Calculated properties

We ran PBEsol on TaPbSe2 (P-6m2) and found that its cell parameter a is 3.420 Å, its unit-cell edge length c is 9.345 Å, its D_calc is 9.581 g/cm³, its ⟨dNN⟩ is 2.687 Å, its shortest Pb–neighbor distance in the first coordination shell is 3.016 Å and its maximum distance from Pb to its first-shell neighbors is 3.016 Å. When TaPbSe2 (P-6m2) is measured, a = 3.44, c = 9.35 Å (diffraction). When BiSbSe3 (R3m) (at 2 GPa) is calculated with r²SCAN, the cell parameter a is 4.060 Å, the unit-cell edge length c is 27.22 Å, the D_calc is 7.277 g/cm³, the ⟨dNN⟩ is 2.832 Å, the shortest Se–neighbor distance in the first coordination shell is 2.805 Å and the maximum distance from Se to its first-shell neighbors is 3.088 Å.